DFT results

RPBE predicts that Fe3Co2Mn (space group #123) has a net magnetic moment of 2.07 μB per atom.
r2SCAN meta-GGA gives a free-standing 2D crystal of VSSe (both in-plane lattice constants changed by -1%) a net magnetic moment of 0.33 μB per atom.
r2SCAN meta-GGA gives maricite NaMnPO4 ((100) biaxial strain, ε = -1.5%) (remark: not the ground state) a net magnetic moment of 0.71 μB per atom.
optB88-vdW predicts that MnFe3 (space group #123) ((100) biaxial strain, ε = +3%) has a net magnetic moment of 1.80 μB per atom.
DFT-LDA predicts that ordered FeSe0.25Te0.75 (space group #99) (uniaxial ε_[100] = -4.5%, ε⊥ = 0) has a net magnetic moment of 1.10 μB per atom.
DFT-LDA predicts that FeSbS4 (space group #8) has a net magnetic moment of 0.00 μB per atom.
DFT (PBEsol) gives Fe6SnGe2Si3 (space group #156) a net magnetic moment of 0.54 μB per atom.
DFT (PBEsol) predicts that MnFe2Ni3 (space group #47) ((100) biaxial strain, ε = -1.2%) has a net magnetic moment of 1.32 μB per atom.
WC gives antiperovskite Mn4N (remark: doubtful) a net magnetic moment of 0.25 μB per atom. Experiment gives Mn4N (Pm-3m) a saturation moment per atom of 0.2 μB (0 K).
DFT (PBE) predicts that L10 CoPt (space group P4/mmm) (at 6 GPa) has a net magnetic moment of 1.09 μB per atom. Measurements on CoPt (P4/mmm) at ambient pressure find a net moment of 1.2 μB/atom.
DFT (PBE) predicts that LaMn2Li3 (space group P6/mmm) has a net magnetic moment of 0.00 μB per atom.
HSE06 hybrid DFT predicts that rutile-type FeF2 has a net magnetic moment of 0.00 μB per atom. In the lab, FeF2 (amorphous) shows a saturation moment per atom of 1.3 μB (film, approximate; saturated at high field, below 21 K, magnetization).
r2SCAN meta-GGA gives Rb4NiSi2O7 (space group #2) a net magnetic moment of 0.14 μB per atom.
DFT (PBEsol) predicts that Li2NbOsO6 (space group #146) ((0001) biaxial strain, ε = -1.6%) has a net magnetic moment of 0.10 μB per atom.
SCAN gives MnPd (space group #12) (6 GPa) a net magnetic moment of 0.00 μB per atom.
rev-vdW-DF2 gives FeBr3 (space group #193) (with the lattice vectors of FeCl3) a net magnetic moment of 0.25 μB per atom.
DFT (PBE) predicts that half-Heusler NiMnSb (10 GPa) has a net magnetic moment of 1.33 μB per atom. As measured, NiMnSb (C1_b half-Heusler, F-43m) at ambient pressure has a saturation moment per atom of 1.33 μB.
HSE06 hybrid DFT gives MnPTe3 (space group #5) a net magnetic moment of 0.01 μB per atom.
DFT (PBEsol) gives TlMnF3 (space group #221) (with the lattice vectors of KMnF3) a net magnetic moment of 1.00 μB per atom.
DFT-LDA gives Heusler MnPd2Ge (space group Fm-3m) a net magnetic moment of 1.00 μB per atom. As measured, it has a saturation moment per atom of 0.8 μB (L2_1, additional phase present).
r2SCAN meta-GGA predicts that cubic BaFeO3 (ferromagnetic) has a net magnetic moment of 0.80 μB per atom. As measured, BaFeO3 (cubic perovskite, Pm-3m) has a saturation moment per atom of 0.7 μB (powder, in a saturating field, magnetisation).
DFT (PBEsol) predicts that VWO4 (space group #65) (remark: not the ground state) has a net magnetic moment of 0.27 μB per atom.
DFT (PBEsol) predicts that V2Hf2S7Se (space group #156) has a net magnetic moment of 0.17 μB per atom.
DFT (PBEsol) predicts that Mn2VNbO6 (space group R3) (remark: not the ground state; doubtful) has a net magnetic moment of 0.99 μB per atom.